DFT results

IrSeI [P63mc] was studied in r²SCAN+D4, where its cell volume per atom equals 25 A^3/atom. Within r2SCAN, Co4Cu3CaO12 [Immm] is found to have a cell volume per atom of 9 A^3/atom. Within PBE0, RbSiF5 [Ima2] is found to have a cell volume per atom of 15 A^3/atom. LiMoF4 [Pbcn] was studied in r²SCAN+U, where its cell volume per atom equals 12 A^3/atom. CrK3Se3 [P63/mcm] was studied in PBE, where its cell volume per atom equals 32 A^3/atom. Measurements on HgKF3 (Cmmm) find a volume of 17.15 Å³/atom (diffraction). Within r2SCAN, HgKF3 [R-3c] is found to have a cell volume per atom of 17 A^3/atom. CsSnVF6 [Imma] was studied in r²SCAN+U, where its cell volume per atom equals 18 A^3/atom. Within r2SCAN, orthorhombic calcium ferrate(IV) is found to have a cell volume per atom of 11 A^3/atom. PtMn2Te3I2 [P-3m1] was studied in r²SCAN+rVV10, where its cell volume per atom equals 30 A^3/atom. AgMgBa [Pnma] was studied in PBE, where its cell volume per atom equals 31 A^3/atom. Measurements on Ca2BN2Cl (Pnma) find a volume of 16.94 Å³/atom (diffraction). Within PBEsol, Ca2BN2Cl [R-3m] is found to have a cell volume per atom of 17 A^3/atom. Within r²SCAN+rVV10, BaTiTe3 [Pnma] is found to have a cell volume per atom of 32 A^3/atom.